| Formula | Space group | Case | Method | Volume per atom [Å³ per atom] | experimental value |
|---|---|---|---|---|---|
| boron nitride | Fmm2, orthorhombic | +3% biaxial strain in the (010) plane | GFN1-xTB (tight binding) | 9.8 | unstrained BN (F-43m): volume = 5.91 Å³/atom (diffraction) |
| Mo2W2Se7Te | Pm, monoclinic | +1.5% biaxial strain in the (100) plane | rev-vdW-DF2 | 21.7 | - |